HSE06@PBE predicts that a (001) slab of SnS2 (space group Fd-3m) (5.2 Å thick layer) has an ionization energy of 6.63 eV. Measurements on SnS2 (2H polytype, hexagonal layered, P-3m1) find an ionisation energy of 6.44 eV (single crystal, (001) face, 300 K, XPS valence band and secondary electron cut-off). r2SCAN+D3(BJ) gives a (001) slab of GeO2 (space group C2/m) (6.4 Å thick layer) an ionization energy of 7.93 eV. HSE06@PBE predicts that the (11-20) surface of hexagonal CsMgCl3 (space group P63/mmc) (7.5 Å film) has an ionization energy of 7.80 eV. DFT (PBEsol) gives the (001) surface of α-Sn (space group Fd-3m) (9.8 Å film, hydrogen-capped) an ionization energy of 4.78 eV. DFT (PBE) predicts that a (001) slab of Mg2ZnO3 (space group Immm) (13.6 Å thick layer) has an ionization energy of 4.41 eV. PBEsol+D3(BJ) gives the (100) surface of anhydrite (CaSO4) (space group Cmcm) (10.5 Å film) an ionization energy of 7.40 eV. r2SCAN+D3(BJ) gives a sheet of ZrSeTe (space group P3m1) (2 layers) an ionization energy of 5.00 eV. PBE+D3 predicts that a (010) slab of MgCd2Zn2Te5 (space group Imm2) (6.7 Å thick layer) has an ionization energy of 5.05 eV. DFT (PBEsol) predicts that a (100)-oriented film of Mg5ZnO6 (thickness ≈ 13 Å, Cd substituted for the outermost Mg) has an ionization energy of 4.78 eV. r2SCAN meta-GGA predicts that a (11-20) slab of w-BN (5.1 Å thick layer) has an ionization energy of 6.84 eV. DFT (PBEsol) predicts that a (010) slab of ordered Hf0.5Ti0.5O2 (space group Pc) (15.8 Å thick layer) has an ionization energy of 7.94 eV. DFT (PBEsol) gives an isolated sheet of ordered GeS1.5Se0.5 (remark: doubtful) an ionization energy of 5.81 eV.